{"formula": "SrLaAg₄", "sg": "Immm", "xc": "DFT-r2SCAN", "volume [Å³/atom]": 25.7}
{"formula": "NaCaBiF₆", "sg": "P3", "xc": "DFT-r2SCAN", "volume [Å³/atom]": 12.8}
{"formula": "La4Al3Si", "sg": "Pmm2", "xc": "DFT-r2SCAN", "volume [Å³/atom]": 28.8}
{"formula": "Sc₃Au₄Al₂", "sg": "C2/m", "xc": "DFT-r2SCAN", "volume [Å³/atom]": 18.5}
{"formula": "Cu3Fe2(SeO3)6", "sg": "P21/c", "xc": "r2SCAN+U", "volume [Å³/atom]": 13.4, "observed": "volume = 13.42 Å³/atom (293 K, diffraction)"}
{"formula": "GdNiAl₄", "sg": "Cmcm", "xc": "DFT-r2SCAN", "volume [Å³/atom]": 17.2}
{"formula": "NaCe₃Br₈", "sg": "R3̄m", "xc": "r2SCAN+U", "volume [Å³/atom]": 36.2}
{"formula": "Y₄Sb₂Te", "sg": "I4̄2d", "xc": "r2SCAN+rVV10", "volume [Å³/atom]": 27.4}
{"formula": "Sr₃ZnIn", "sg": "Cmcm", "xc": "DFT-r2SCAN", "volume [Å³/atom]": 36.4}
{"formula": "TlAm₂F₈", "sg": "C2/m", "xc": "DFT-r2SCAN", "volume [Å³/atom]": 15.7}
{"formula": "C₆H₂BrF₃", "sg": "Pc", "xc": "r2SCAN+rVV10", "volume [Å³/atom]": 12.4, "observed": "volume = 13.63 Å³/atom (270 K, diffraction)"}
{"formula": "C₁₄H₁₀F₄I₂N₆", "sg": "P2₁/c", "xc": "r2SCAN+rVV10", "volume [Å³/atom]": 11.7}